First-principles data

formula & space group & system & theory & remark & result & observed \\
\hline
Cr1 Mn1 Ta2 & P4/mmm & - & SevenNet-0 (machine-learned potential) & - & lowest optical phonon at the zone centre (negative if imaginary) 82.73 cm⁻¹ & - \\
pyrochlore Lu2V2O7 & - & -1.2% uniaxial strain parallel to [110] & HSE06 & - & volume 11 Å³/atom & - \\
Mo1 Pt1 & Pmma & sheared by +2.4% between the [010] and [001] axes & MEAM (force field) & without LO-TO splitting & top optical phonon 338 cm-1 & - \\
Ag1 Au1 Sn8 & C222 & under biaxial strain of +1% in the (100) plane & r2SCAN & - & longest distance from Au to its first shell of neighbours 2.913 Å; strain normal to the (100) plane -0.874 % & - \\
ordered Sn0.5Ge0.5 & P-3m1 & - & r2SCAN & - & lattice constant a 4.313 Å; lattice constant c 7.209 Å; density 5.471 g/cm³; mean distance to the nearest neighbour 2.626 Å; shortest distance from Sn to its first shell of neighbours 2.659 Å; longest distance from Sn to its first shell of neighbours 2.750 Å & - \\
O2 Si1 & P2_1 & - & HSE06+BSE & - & binding energy of the lowest direct exciton 1.316 eV; refractive index at 589 nm with excitons 1.538 & O2 Si1 (quartz): refractive index = 1.544 (white light); O2 Si1 (α-quartz, P3121): exciton binding energy = 0.6 eV (single crystal, approximate, absorption edge minus first exciton peak) \\
Ag2 Mg1 S4 Sn1 & I-4 & - & HSE06 & - & lattice constant a 5.858 Å; lattice constant c 11.24 Å; density 4.192 g/cm³; mean distance to the nearest neighbour 2.456 Å; mean distance from Ag to its 4 nearest neighbours 2.582 Å & - \\
vacancy-ordered double perovskite Cs2SnBr6 & - & - & HSE06 & - & volume 38 Å³/atom & - \\
ordered Ga0.25In0.75As & P2/m & - & HSE06 & - & density of states within about 0.4 eV of the Fermi level 0.326 states/eV per atom; highest zone-centre vibration of the computed cell 193.3 cm⁻¹ & - \\
Cs1 I6 Sc1 Sr1 & P312 & - & PBEsol & - & elastic constant C33 7.36 GPa; elastic constant C44 4.15 GPa; Poisson's ratio (Hill average) 0.367; longitudinal speed of sound in a polycrystal 1.785 km/s; transverse speed of sound in a polycrystal 0.819 km/s; elastic Debye temperature 74.43 K & - \\
TiSnS4 & I-4 & - & LDA & - & mean electron mass 0.60 m_e & - \\
Cu1 O3 Si1 & Pmma & +3% [010] uniaxial strain, lateral dimensions fixed & rev-vdW-DF2+U & not the ground state & largest spin moment on one atom 0.726 μB & - \\
Li4OI2 & I4/mmm & - & PBEsol & doubtful & mean lattice thermal conductivity at 300 K 1.961 W/(m K); mean lattice thermal conductivity at 300 K with a single isotope of each element 1.971 W/(m K); birefringence (extraordinary less ordinary index) -0.017 & - \\
Lu1 Na1 Te2 & R-3m & - & MS0 & - & mean electron mass 0.44 m_e & - \\
In1 Nb1 O4 & I-4m2 & - & PBEsol & - & volume 14 Å³/atom & In1 Nb1 O4 (P2/c): volume = 11.96 Å³/atom (diffraction) \\
Ni1 Sc3 Zn2 & P4/mmm & - & r2SCAN+rVV10 & - & volume 17 Å³/atom & - \\